First-principles data

| formula | space group | experimental value | method | result |
|---|---|---|---|---|
| Ni₃Na₂O₆ | P1̄ | - | r2SCAN+U | closest Ni–O contact distance 1.86 Å; closest Na–O contact distance 2.33 Å |
| CsH₄I₃ | C2/m | - | HSE06 | theoretical minimum direct band gap 2.59 eV; theoretical electronic band gap Eg with SOC included 2.28 eV; theoretical lowest direct bandgap including spin-orbit interaction 2.34 eV |
| Ba2In3Ga4Sn | P-4m2 | - | r2SCAN | tin 5p density of states at the Fermi energy per eV per tin atom 0.23 |
| hibonite (calcium hexaaluminate) | - | - | r2SCAN + spin-orbit coupling | energy separation of the spin-split valence bands 0.00 meV; spin-splitting coefficient αVB 0.00 eV Å; conduction band spin-splitting energy 0.00 meV; spin-splitting strength α in the conduction band 0.00 eV Å |
| Ga₂Ge₂O₇ | C2/m | - | r2SCAN | Ge 4p electron count per atom (filled states) 0.9; DOS-weighted average of E − E_VBM over occupied Ge 4p states -4.11 eV; O 2p electron count per atom (filled states) 5.0; DOS-weighted average of E − E_VBM over occupied O 2p states -2.38 eV |
| Y2ZrAg | P4/mmm | - | r2SCAN | E_f -0.08 eV atom⁻¹ |
| TiEuLiO₄ | Pbcm | - | r2SCAN | width of the fully spin-polarized energy window below the VBM 0.84 eV; opposite-spin conduction band edge above the CBM 2.02 eV |
| CuAgCl₆ | P1̄ | - | r2SCAN+rVV10 | magnetic moment 0.00 Bohr magnetons per atom |
| W4Rh5Cu | Pmmm | - | r2SCAN | NN Rh–Rh separation 2.65 Å; closest W–Cu contact distance 2.65 Å; closest W–Rh contact distance 2.70 Å |
| YAgNa₂Cl₆ | R3 | - | r2SCAN+rVV10 | zz component of the Ag electric-field-gradient tensor in its principal axis system 1.59 ×10²¹ V/m²; EFG asymmetry (Ag) 0.00; zz component of the Y electric-field-gradient tensor in its principal axis system 0.20 ×10²¹ V/m²; EFG asymmetry (Y) 0.00 |
| triiron boride | Cmcm | - | r2SCAN | density of states at the Fermi level 0.38 per eV per atom |
| hexagonal rhenium diboride | - | - | r2SCAN | L* value 72; a* coordinate in CIELAB color space -4; b* -5; C* (CIELAB color) 6 |
| U3Cu3Sb4 | I-43d | - | r2SCAN | V/N 22.8 Å³ per atom |
| PtZnSr₃O₆ | R3̄c | Debye temperature 396 K (powder, calorimetric, low-temperature heat capacity fit) | r2SCAN | B/G ratio 2.02; longitudinal speed of sound 5.41 km/s; shear-wave speed cs 2.95 km/s; mean sound velocity vm 3.29 km/s; Debye temperature (ΘD) 411 K; minimum lattice thermal conductivity κ_min 1.1 W m-1 K-1 |
| iron oxychloride | Pmmn | - | r2SCAN+U+rVV10 | max. atomic-sphere spin moment ms 3.89 Bohr magnetons |
| Zn₁₀AgCa | Pmmm | - | r2SCAN | V/N 16.4 Å³ per atom |
| C20H20AgF6N4Sb | I-4 | - | r2SCAN+rVV10 shifted to the HSE06 gap | long-wavelength index of refraction 1.66; high-frequency dielectric constant 2.74; RI at 589 nm 1.69; Δn(λ → ∞) 0.017; birefringence (λ = 589 nm) 0.019; Vd 29 |
| CsCuS₂O₈ | P1̄ | - | r2SCAN | average partial charge on cesium by Bader partitioning 0.93 e; average partial charge on copper by Bader partitioning 1.40 e; average partial charge on sulfur by Bader partitioning 4.05 e; average partial charge on oxygen by Bader partitioning -1.31 e |
| ReNaO₂F₂ | Cmcm | - | r2SCAN | Re 5d electron count per atom (filled states) 4.4; occupied Re 5d band center relative to the Fermi level -5.52 eV; O 2p electron count per atom (filled states) 4.8; occupied O 2p band center relative to the Fermi level -6.16 eV; F 2p electron count per atom (filled states) 5.7; occupied F 2p band center relative to the Fermi level -6.26 eV |
| Cu2Ag2AuZn2 | C2/m | - | r2SCAN | V/N 14.7 Å³ per atom |
| antiperovskite Ca3PbO | Pm-3m | - | r2SCAN | theoretical minimum direct band gap 0.19 eV; theoretical electronic band gap Eg with SOC included 0.00 eV |
| Pt₄La₃Ge₄ | Immm | - | r2SCAN | La 5d electron count per atom (filled states) 2.0; occupied La 5d band center relative to the Fermi level -2.65 eV; La 4f electron count per atom (filled states) 0.2; occupied La 4f band center relative to the Fermi level -1.99 eV; Pt 5d electron count per atom (filled states) 9.0; occupied Pt 5d band center relative to the Fermi level -3.64 eV |
| C15H19N | P-1 | - | r2SCAN+rVV10 | average QTAIM atomic volume of C 9.6 Å^3; average QTAIM atomic volume of H 6.7 Å^3; average QTAIM atomic volume of N 11.5 Å^3 |
| Cu₂ThP₂ | P3̄m1 | - | r2SCAN | bulk modulus K 117 GPa |
| Cs3Ce2BiTe6 | C2/m | - | r2SCAN+rVV10 | effective electron mass in the b direction 36 m_0; electron effective mass along the a axis 47 m_0 |
| Fr4ZnP2 | R-3m | - | r2SCAN+rVV10 shifted to the HSE06 gap | long-wavelength index of refraction 2.36; high-frequency dielectric constant 5.58; RI at 589 nm 2.96; Δn(λ → ∞) 0.192; birefringence (λ = 589 nm) 0.131; direct absorption onset at α = 1 μm⁻¹ 2.12 eV |
| PbAl₅Ba₅ | P6̄m2 | - | r2SCAN | Pb 6p electron count per atom (filled states) 4.2; occupied Pb 6p band center relative to the Fermi level -0.84 eV |
| RhNb₂Ta | P4₂/mmc | - | r2SCAN | Ta 5d electron count per atom (filled states) 3.9; occupied Ta 5d band center relative to the Fermi level -2.34 eV; Nb 4d electron count per atom (filled states) 4.2; occupied Nb 4d band center relative to the Fermi level -2.34 eV; Rh 4d electron count per atom (filled states) 8.1; occupied Rh 4d band center relative to the Fermi level -3.31 eV |
| CsRbSe₂H₂ | I4/m | - | r2SCAN+rVV10 | electron eff. mass (ab plane) 0.36 m_0; electron effective mass along the c axis 0.63 m_0 |
| Hf6FeP2 | P-62m | - | r2SCAN | average partial charge on hafnium by Bader partitioning 0.99 e; average partial charge on iron by Bader partitioning -1.99 e; average partial charge on phosphorus by Bader partitioning -1.98 e |
| Al₂Co₅GeB₂ | P4/mbm | - | r2SCAN | Co 3d electron count per atom (filled states) 8.0; occupied Co 3d band center relative to the Fermi level -2.34 eV; Al 3p electron count per atom (filled states) 2.2; occupied Al 3p band center relative to the Fermi level -5.17 eV; Ge 4s electron count per atom (filled states) 1.3; occupied Ge 4s band center relative to the Fermi level -10.31 eV |
| SrSc2Si3O10 | P21/m | - | r2SCAN | bulk modulus K 117 GPa |